First-principles data

We ran HSE06 on Mg3BeS4 (space group P-43m) and found that its volume is 20.4 Å³/atom.
We ran r²SCAN+rVV10 on Cs5AuP2 (space group R-3m, no. 166) and found that its density is 5.21 g/cm³, its energy above competing phases is -24 meV/atom and its cohesive energy is 2.34 eV/atom.
When ZrCoH3 (space group Cmcm, no. 63) (spin-restricted) is calculated with PBE, the energy of formation is -0.41 eV/atom.
When SrOs2O7 (space group Cmcm, no. 63) is calculated with r²SCAN, the largest atomic moment is 0.31 μB, the magnetisation is 0.00 T, the size of the spin polarisation at Fermi level is 0.0 % and the lead of parallel spins over the best other order is -38 meV per magnetic atom.
When NiAuO2 (space group P63/mmc, no. 194) is calculated with r²SCAN, the net moment is 0.25 μB/atom.
When Ba3SiO5 (space group I4/mcm, no. 140) is calculated with GW (G0W0 from r²SCAN), the computed band gap is 5.73 eV.
We ran r²SCAN+U on Ba2CrUO6 (space group Fm-3m, no. 225) and found that its energy of formation is -3.22 eV/atom.
We ran r²SCAN on Ca3Rh8B6 (space group Fmmm, no. 69) and found that its net moment is 0.00 μB/atom.
We ran r²SCAN+rVV10 on CsScTe2 (space group R-3m, no. 166) and found that its net moment is 0.00 μB/atom.
When RbAlMoI7 (space group C2/m) is calculated with r²SCAN+rVV10, the largest atomic moment is 2.15 μB, the magnetisation is 0.00 T and the lead of parallel spins over the best other order is -214 meV per magnetic atom.
We ran PBE on BaMgTiS4 (space group I-4, no. 82) and found that its energy of formation is -1.54 eV/atom.
We ran r²SCAN on YNiC2 (space group Amm2, no. 38) and found that its shear modulus is 104 GPa and its Young's modulus is 259 GPa.
When CsAgBr2 (space group Cmcm, no. 63) is calculated with HSEsol, the energy of formation is -1.22 eV/atom.
When La2Ni3Zn14 (space group R-3m, no. 166) is calculated with r²SCAN, the energy of formation is -0.33 eV/atom.
When CaH2 (space group Fm-3m, no. 225) (gap: HSE06, wavelength: 589, thickness: 500) is calculated with r²SCAN+rVV10 with independent particles and HSE06's gap, where absorption reaches 1 per μm (remark: by direct transitions alone, 3.11 eV above the indirect gap), the photon energy at which absorption reaches 1 per μm is 4.17 eV.
In experiments on KNbO3 (P4mm), the volume is 12.98 Å³/atom (diffraction). We ran r²SCANh on KNbO3 (space group P4mm) and found that its volume is 12.9 Å³/atom.
We ran r²SCAN on VMnCoAl (space group P42/mmc) and found that its energy of formation is -0.33 eV/atom.
When Ir2NiSi (space group Pnma) is calculated with r²SCAN, the energy of formation is -0.41 eV/atom.
When PtRhO4 (space group Cmmm, no. 65) is calculated with r²SCAN, the volume is 10.6 Å³/atom.
Experiment gives Bi2Ge3Te6 (R-3m) a formation enthalpy of -266.9 kJ/mol (powder, 298 K, EMF of concentration cells). Experiment gives Bi2Ge3Te6 (R3m) a volume of 28.37 Å³/atom (diffraction). We ran PBE on Bi2Ge3Te6 (space group R-3m, no. 166) (compare: mixture) and found that its volume in PBE is 31.56 Å³ per atom and its formation energy in PBE is -0.145 eV per atom.
When WCl3 (space group R-3, no. 148) is calculated with r²SCAN+U, the density is 4.68 g/cm³.
When Ni5Co4Se8 (space group F-43m, no. 216) is calculated with PBE, the volume is 16.9 Å³/atom.
When TlCuMnTe2 (space group I-4m2, no. 119) is calculated with r²SCAN+rVV10, the volume is 26.2 Å³/atom.
We ran r²SCAN on CaPdPo (space group F-43m, no. 216) and found that its energy of formation is -1.04 eV/atom.
We ran DD-r²SCANH with spin-orbit coupling on Sr2LuSbO6 (space group P21/c) and found that its excess of the least direct gap over the band gap by DD-r2SCANH is 0.17 eV.
We ran G0W0 from r²SCAN on Ge2AsP3 (space group Pnma) (start: r²SCAN) and found that its least direct gap by G0W0 from r2SCAN is 1.93 eV and its excess of the least direct gap over the band gap by G0W0 from r2SCAN is 0.04 eV.
We ran r²SCAN on ThRhSi (space group I41md, no. 109) and found that its energy of formation is -1.05 eV/atom.
In the lab, Hf3P2 (Pnma) shows a density of 11.1 g/cm³ (X-ray). When Hf3P2 (space group Pnma, no. 62) is calculated with r²SCAN, the density is 11.08 g/cm³, the energy above competing phases is -25 meV/atom, the cohesive energy is 6.43 eV/atom and the states at Fermi level is 0.42 per eV per atom.
We ran r²SCAN+rVV10 on LiBiO2 (space group C2/c, no. 15) and found that its density is 6.99 g/cm³, its energy above competing phases is 65 meV/atom and its cohesive energy is 4.02 eV/atom.
We ran r²SCAN on Ba2AuP (space group Fm-3m) and found that its density is 6.82 g/cm³, its energy above competing phases is 41 meV/atom and its cohesive energy is 3.78 eV/atom.
We ran DD-r²SCANH on Na2Si3O7·H2O (space group P21/c) and found that its excess of the least direct gap over the band gap by DD-r2SCANH is 0.03 eV.
When Co3Ni (space group Pnma, no. 62) (double counting: fixed, kelvin: 600) is calculated with PBEsol+DMFT at 600 K with a fixed double counting, the magnetic ions' share of the states at the poorer edge of the gap by DMFT, taken as 0 if there is no gap or a wide band sets it is 0.0 %.